trigonal YSr2S3 (P-3m1, trigonal); DFT (PBEsol); volume 24.0 Å³/atom
trigonal InNi2PdCo (P3m1, trigonal); PET-OMat-S (machine-learned potential); lowest optical phonon at the zone centre (negative if imaginary) 92.01 cm⁻¹
orthorhombic AlGa3N2Sb2 (Cmm2, orthorhombic), same cell size and shape as Ga3AlN2As2; DFT (LDA); density of states within about 0.2 eV of the Fermi level 0.329 states/eV per atom
monoclinic ScSrS2Cl (C2/m, monoclinic); GW (G0W0 from r²SCAN); theoretical smallest direct gap 4.178 eV
HfZrRh6 (P4/mmm); hybrid DFT (HSE06); volume 14.9 Å³/atom
RhPd3Zn4 (P4/mmm); DFT (r2SCAN) (remark: without LO-TO splitting); highest zone-center phonon frequency 235 cm-1
tetragonal Sn2Cu (I4/mcm, tetragonal), same cell size and shape as AgSn2; DFT (r2SCAN) (remark: without LO-TO splitting); highest zone-center phonon frequency 89 cm-1
orthorhombic ZnNiPtTi (F222, orthorhombic); DFT (r2SCAN); lattice constant a 5.447 Å; lattice constant b 5.448 Å; lattice constant c 7.287 Å; density 11.27 g/cm³; mean distance to the nearest neighbour 2.651 Å; mean distance from Pt to its 12 nearest neighbours 2.675 Å
tetragonal PbSi4C5 (I-4, tetragonal); DFT (PBEsol); bulk modulus 194 GPa
hexagonal NiRu5 (P-6m2, hexagonal), uniaxial strain ε = +1.2% along [1-100]; PET-OMat-S (machine-learned potential) (remark: without LO-TO splitting); highest zone-center phonon frequency 262 cm-1
cubic AgAuCaSr (F-43m, cubic); hybrid DFT (HSE06); volume 27.4 Å³/atom
cubic Hg4SeS3 (P-43m, cubic); hybrid DFT (HSE06) (remark: doubtful: it includes the strain energy of another functional's geometry); energy of mixing from HgSe and HgS in the F-43m structure 6.353 meV/atom
trigonal W5Ti4 (P-3m1, trigonal); DFT (r2SCAN); lowest optical phonon at the zone centre (negative if imaginary) 79.12 cm⁻¹
tetragonal AlN (P42/mnm, tetragonal), biaxial ε∥ = +1%, (110) plane; hybrid DFT (HSE06); theoretical smallest direct gap 5.127 eV; vs experiment: AlN (F-43m): smallest direct gap = 5.93 eV (film, spectroscopic ellipsometry)
tetragonal Cu3Ti (P4/mmm, tetragonal); DFT (LDA); formation energy -0.04 eV/atom
tetragonal InAu2Cu (P4/mmm, tetragonal), same cell size and shape as PdAu2In; MGGAC; density of states within about 0.2 eV of the Fermi level 0.290 states/eV per atom; mean Fermi velocity 12.33 10⁵ m/s
TiTe (P-6m2); DFT (r2SCAN) (remark: without LO-TO splitting); highest zone-center phonon frequency 245 cm-1
cubic LaAg2Ca (Fm-3m, cubic), same cell size and shape as CaMg2La; DFT (PBEsol); density of states within about 0.2 eV of the Fermi level 0.929 states/eV per atom; mean Fermi velocity 3.791 10⁵ m/s; Drude plasma energy (mean over directions) 3.968 eV; resistivity times mean free path, ρλ (mean over directions) 14.20 10⁻¹⁶ Ω m²
tetragonal TlAs (P4/nmm, tetragonal); rVV10; density 8.734 g/cm³; mean distance to the nearest neighbour 3.030 Å; lattice constant a 4.848 Å; lattice constant c 4.519 Å; mean distance from the Tl site to its 4 nearest neighbours 3.030 Å
delafossite CoPdO2 (R-3m, rhombohedral), ε_biax = +1.6% in the (10-10) plane, all other strains zero; PET-OMat-S (machine-learned potential) (remark: without LO-TO splitting); highest zone-center phonon frequency 644 cm-1; vs experiment: unstrained CoPdO2 (delafossite, R-3m): highest zone-centre phonon = 730 cm⁻¹ (single crystal)
orthorhombic CaBa2Na3P2Sb (Amm2, orthorhombic); r²SCAN+D4; static dielectric constant 21.2
rhombohedral ZnCuBa2 (R3m, rhombohedral), P = 4.5 GPa; SevenNet-l3i5 (machine-learned potential) (remark: doubtful: it relaxed to a cell whose proportions differ from the given one's by over 8%; without LO-TO splitting); highest zone-center phonon frequency 202 cm-1
cubic W4ZrSc (F-43m, cubic), ε_biax = -2.25% in the (111) plane, all other strains zero; DFT (r2SCAN); density of states within about 0.2 eV of the Fermi level 0.615 states/eV per atom; energy relative to the unstrained cell 29.09 meV/atom; mean in-plane stress, positive in tension -11.94 GPa
orthorhombic Pt6VTa (Cmmm, orthorhombic); DFT (PBEsol); formation energy -0.60 eV/atom
tetragonal ZnKRbO2 (I4mm, tetragonal); hybrid DFT (HSE06); theoretical band gap 3.33 eV
tetragonal Hf3Te2 (I4/mmm, tetragonal), biaxial ε∥ = -0.75%, (001) plane; r²SCAN+D3(BJ); density of states within about 0.2 eV of the Fermi level 0.405 states/eV per atom; energy relative to the unstrained cell 2.147 meV/atom; mean in-plane stress, positive in tension -1.759 GPa
tetragonal CoLaBaS4 (I4mm, tetragonal); mBEEF; volume 23.2 Å³/atom
rhombohedral Bi2SnZn (R3m, rhombohedral); PET-MAD-S 1.6 (machine-learned potential); volume 34.7 Å³/atom
orthorhombic AgY2Ge (Amm2, orthorhombic); hybrid DFT (HSE06) (remark: without LO-TO splitting); highest zone-center phonon frequency 180 cm-1
hexagonal WP (P63/mmc, hexagonal), NiAs-type starting geometry; hybrid DFT (HSE06) (remark: doubtful: it includes the strain energy of another functional's geometry); formation energy -0.36 eV/atom
tetragonal ZnSiP2 (P-4m2, tetragonal); PET-MAD-S 1.6+D3(BJ) (machine-learned potential); volume 18.6 Å³/atom
monoclinic MoCa2O5 (C2, monoclinic), P = 6 GPa; DFT (PBEsol); lowest optical phonon at the zone centre (negative if imaginary) 155.0 cm⁻¹